Simulation summary

According to DFT-PBE, orthorhombic Co₇Hf₄In₁₅Ti₄ (space group Imm2, orthorhombic) has a maximum atom-resolved spin moment of 0.590 μ_B.

At the DFT (LDA) level, orthorhombic ordered Sn₀.₅Ge₀.₅O₂ (space group Cmmm, orthorhombic) (+1.5% strain applied along the [100] axis) shows a computed band gap of 1.12 eV.

At the DFT-PBEsol level, tetragonal scheelite bismuth orthovanadate (space group I4₁/a, tetragonal) (+1.5% strain applied along the [110] axis) shows a lattice constant c of 11.50 angstrom, a ρ_calc of 7.085 g cm⁻³, an avg. NN distance rNN of 1.844 angstrom, a distance from bismuth to the closest atom in its first coordination shell of 2.417 angstrom, a distance from Bi to its farthest first-shell neighbor of 2.457 angstrom and an average lateral strain of -0.513 %. In the lab, unstrained BiVO4 (pucherite, Pbcn) shows a density of 6.57 g/cm³. In the lab, unstrained BiVO4 (tetragonal scheelite type, I41/a) shows a = 5.147, c = 11.722 Å.

According to DFT-PBE, hexagonal ClFPb (space group P6₃/mmc, hexagonal) has a computed minimum direct band gap of 3.622 eV. Measurements on ClFPb (P4/nmm) find a band gap of 5.2 eV (single crystal, reflection spectroscopy).

At the DFT-PBEsol level, InGa2AlO6 (space group R3) (+1.5% uniaxial strain along [0001]) shows a cell parameter a of 5.049 angstrom, a lattice constant c of 13.78 angstrom, a ρ_calc of 6.178 g cm⁻³, an avg. NN distance rNN of 1.934 angstrom, a distance from gallium to the closest atom in its first coordination shell of 1.946 angstrom and a distance from Ga to its farthest first-shell neighbor of 2.116 angstrom.

According to SevenNet-0 (machine-learned potential), tetragonal Cr₂Tl (space group I4/mmm, tetragonal) has a volume per atom of 16.2 Å³ per atom.

At the GFN1-xTB (tight binding) level, a two-dimensional crystal of ordered WS₁.₅Se₀.₅ (ε = +1.5% along the shortest lattice translation, zero transverse strain) shows an E(ε) − E(0) of 2.325 meV atom⁻¹ and a uniaxial stress as force per unit width (positive for tension) of 1.617 N/m.

At the DFT-PBE level, ψ-Au₃In₂ (under biaxial strain of -1% in the (0001) plane) shows a volume per atom of 21.7 Å³ per atom.

At the MACE-MPA-0 (machine-learned potential) level, tetragonal ordered Sr₀.₅Ca₀.₅HfO₃ (space group P4/mmm, tetragonal) shows a GH of 89.05 GPa, an isotropic Young's modulus in the Voigt–Reuss–Hill (VRH) scheme of 226.9 GPa, a C11 of 339.8 GPa, a C12 of 81.91 GPa, a C13 of 80.09 GPa and a C33 of 341.8 GPa.

At the DFT-PBE level, Sr2CuCl4I2 (space group I4/mmm) (at 3 GPa) shows a density of states N(E) averaged over approximately EF ± 0.2 eV of 0.351 states/eV per atom.

At the PET-MAD-S 1.6 (machine-learned potential) level, cubic niobium stannide (space group Pm3̄m, cubic) (at 3 GPa) shows a volume per atom of 18.4 Å³ per atom. Measurements on Nb3Sn (Pm-3n) at ambient pressure find a volume of 18.42 Å³/atom (diffraction).

According to rigid-ion Morse (force field), rhombohedral BaTiO3 (space group R3m) (-1.5% biaxial strain in the (0001) plane) (remark: doubtful) has a volume per atom of 12.5 Å³ per atom. When unstrained BaTiO3 (R3m) is measured, the volume is 12.83 Å³/atom (diffraction).

At the DFT-PBE level, L10 AuCu (under biaxial strain of +2% in the (001) plane) shows a lowest Γ-point phonon frequency excluding acoustic modes (imaginary reported as negative) of 149.5 1/cm.

At the HSE06@PBE level, monoclinic STe₈ (space group C2, monoclinic) shows a computed band gap of 0.53 eV.

At the WC level, hexagonal indium(III) phosphide (space group P6₃mc, hexagonal) (using the InAs cell parameters) (remark: doubtful) shows a GH of 27.13 GPa, an isotropic Young's modulus in the Voigt–Reuss–Hill (VRH) scheme of 64.60 GPa, a C11 of 75.84 GPa, a C12 of 20.61 GPa, a C13 of 9.04 GPa and a C33 of 83.93 GPa. In experiments on unstrained InP (F-43m), the shear modulus is 33 GPa. In experiments on unstrained InP (zincblende, F-43m), the Young's modulus is 92 GPa (single crystal, 300 K, any direction within (111) plane, derived from measured elastic constants, ultrasound velocity).

According to DFT-PBEsol, AlTaO4 (space group Pbcn) (+1.6% biaxial strain in the (010) plane, other dimensions held) (remark: without LO-TO splitting) has an ω_max(Γ) of 816 1/cm.

According to optB88-vdW, Rb3Cl2Br (space group P-3m1) has a B0 of 21 GPa.

At the DFT (LDA) level, monoclinic Cu₄In₃O₈Sc (space group P2/m, monoclinic) (using the Cu₄In₃GaO₈ cell parameters) shows a computed minimum direct band gap of 0.817 eV.

According to DFT-PBE, thortveitite-type indium disilicate (remark: doubtful: it includes the strain energy of another functional's geometry) has a formation enthalpy of -2.24 eV atom⁻¹.

According to DFT-PBE, orthorhombic As₂S₂SnTi (space group Imm2, orthorhombic) has a formation enthalpy of -0.42 eV atom⁻¹.

At the GW (G0W0 from LDA) level, hexagonal molybdenum ditelluride (under biaxial strain of -2% in the (0001) plane) shows a computed band gap of 0.99 eV. Experiment gives unstrained MoTe2 (P63/mmc) a band gap of 1.0 eV (indirect, bulk).

According to DFT-PBEsol, trigonal AsClHg₂ (space group P3m1, trigonal) has a formation enthalpy of -0.13 eV atom⁻¹.

At the DFT-PBE level, BiTaO4 (space group Cmmm) shows a cell parameter a of 7.251 angstrom, a unit-cell parameter b of 7.392 angstrom, a lattice constant c of 3.248 angstrom, a ρ_calc of 8.660 g cm⁻³ and an avg. NN distance rNN of 2.052 angstrom. Measurements on BiTaO4 (phase not stated) find a density of 9.149 g/cm³ (from XRD lattice parameters).

According to MACE-MPA-0+D3(BJ) (machine-learned potential), orthorhombic barium iodide (space group Pnma, orthorhombic) has a volume per atom of 41.6 Å³ per atom. In experiments on it, the volume is 42.18 Å³/atom (diffraction).

According to DFT-PBEsol, WTiGe2Si2 (space group P4mm) has a computed band gap of 0.00 eV.

At the DFT (LDA) level, rhombohedral La₂O₆PbSn (space group R3̄, rhombohedral) (under biaxial strain of +2% in the (0001) plane) shows an E(ε) − E(0) of 10.99 meV atom⁻¹ and an average in-plane stress (tensile positive) of 5.654 GPa.

At the DFT-r2SCAN level, rhombohedral ordered In₀.₅Al₀.₅P (space group R3m, rhombohedral) (+2% biaxial (0001) strain at constant perpendicular cell length) shows a directionally averaged hole effective mass (harmonic mean) of 0.320 m_0.

According to AM05, tetragonal NbO₆SnSr₂ (space group P4/mmm, tetragonal) has a volume per atom of 13.8 Å³ per atom.

At the PBE+D3(BJ) level, trigonal ordered MoS₀.₅Se₀.₅Te (space group P3m1, trigonal) (under biaxial strain of +0.75% in the (0001) plane) shows a volume per atom of 21.2 Å³ per atom.

According to SevenNet-l3i5 (machine-learned potential), tetragonal Al₂BaO₆Ti (space group P4/mmm, tetragonal) (remark: without LO-TO splitting) has an ω_max(Γ) of 1014 1/cm.

At the DFT-PBE level, hexagonal BiCu (space group P6₃/mmc, hexagonal) shows a computed band gap of 0.00 eV. Experiment gives BiCu (P63/mmc) a band gap of 0 eV (NiAs type, a metal, no gap).

According to r2SCAN+D3(BJ), Cd3Br4Cl2 (space group P-1) has a distance from Br to its farthest first-shell neighbor of 2.787 angstrom.